Benchmark for C4H12AlF5N10 (Fdd2)

Volume
- calculated, r2SCAN+rVV10: 8.62 Å³/atom
- experiment: 8.75 Å³/atom (293 K, diffraction)